{"compound": "L12 NbIr3", "system": "7.5 GPa", "method": "PBEsol", "unit-cell parameter a [Å]": 3.852, "volumetric mass density [g/cc]": 19.45, "mean nearest-neighbor separation [Å]": 2.724, "mean Ir-site bond distance (CN = 12) [Å]": 2.724, "measured": "NbIr3 (L12, Pm-3m) at ambient pressure: density 18.8 g/cm³; NbIr3 (Pm-3m) at ambient pressure: a = 3.89 Å (diffraction)"}
{"compound": "CdZnS2", "space_group": "P3m1", "system": "+2% biaxial strain in the (10-10) plane", "method": "HSE06@PBE", "calculated smallest valence-to-conduction band gap at the same k-point [eV]": 2.128}
{"compound": "wurtzite tin carbide", "space_group": "P6_3mc, no. 186", "method": "r2SCAN", "remark": "without LO-TO splitting", "ω_max(Γ) [cm⁻¹]": 646}
{"compound": "L10 NiZn", "system": "under biaxial strain of -1.6% in the (001) plane", "method": "PBE", "remark": "without LO-TO splitting", "ω_max(Γ) [cm⁻¹]": 252}